Computed values

| formula | space group | theory | volume per atom [Å³/atom] | experimental value |
|---|---|---|---|---|
| Hf7Ta5N18 | P3 | DFT (r2SCAN) | 12.1 | - |
| TaWSi | Fmmm, orthorhombic | DFT (r2SCAN) | 15.2 | - |
| Ba2SrTi2O7 | I4mm, tetragonal | DFT (r2SCAN) | 13.8 | - |
| Ag6Al8S15 | F23, cubic | r2SCAN+rVV10 | 23.7 | - |
| CaLu2O4 | Fd-3m, cubic | r2SCANh | 14.9 | CaLu2O4 (Pnma): volume 13.29 Å³/atom (diffraction) |
| Lu2Si2O7 | P-1 | DFT (r2SCAN) | 11.5 | Lu2Si2O7 (C2/m): volume 12.51 Å³/atom (293 K, diffraction) |
| Ta2NbN3 | P-6, hexagonal | DFT (r2SCAN) | 11.4 | - |
| GeTa2V7S18 | P-3m1, trigonal | DFT (r2SCAN) | 20.6 | - |
| Ti4Au2C2N | P-3m1 | DFT (r2SCAN) | 12.5 | - |
| In4TiS4 | P21/c | r2SCAN+rVV10 | 26.7 | - |
| Rb2Nb6P3S6 | P-62m, hexagonal | DFT (r2SCAN) | 20.2 | - |
| Nd3AsSe3 | R3c, rhombohedral | r2SCAN+rVV10 | 25.2 | - |
| NbIr3 | P6_3/mmc, hexagonal | DFT (r2SCAN) | 14.8 | NbIr3 (Pm-3m): volume 14.75 Å³/atom (diffraction) |
| Ba26LuO26N | Fm-3m | r2SCAN0 | 20.7 | - |
| Hf2Zr4Fe9Co3 | P-3m1 | DFT (r2SCAN) | 14.6 | - |
| Ga2Si2O7 | P2_1/c, monoclinic | DFT (r2SCAN) | 10.6 | - |